Simulation summary

[r²SCAN] Si: volume = 20.1 Å³/atom; vs measured: volume = 20.02 Å³/atom (diffraction)
[MACE-MPA-0 (machine-learned potential)] Fe₂Y₄Mg₃ (P2/m): volume = 24.7 Å³/atom
[MACE-MPA-0 (machine-learned potential)] Ga5Al2P5Sb2 (R3m): volume = 23.2 Å³/atom
[PET-OMat-S (machine-learned potential)] Hg₂Cd₃MgTe₆ (C2): volume = 36.2 Å³/atom
[AM05] Al₆CuAgCo₂ (P3m1), at 3 GPa: volume = 14.2 Å³/atom
[PET-OMat-S (machine-learned potential)] SnZn2SeTe2 (P3m1): volume = 31.8 Å³/atom
[PBEsol] Ta₂AlLuO₈ (P2): volume = 11.3 Å³/atom
[LDA] FeO (I4/mmm) (remark: not the ground state): volume = 9.3 Å³/atom; vs measured: FeO (R-3m): volume = 10.07 Å³/atom (8 K, diffraction)
[PBEsol] infinite-layer CuSrO₂: volume = 13.0 Å³/atom
[EAM (force field)] Co₃Ta (R3̄m): volume = 12.3 Å³/atom; vs measured: volume = 12.21 Å³/atom (diffraction)
[PBEsol] rock-salt PuAs: volume = 23.7 Å³/atom
[LDA] UPtIn (P-62m), +4.5% biaxial strain in the (10-10) plane: volume = 21.1 Å³/atom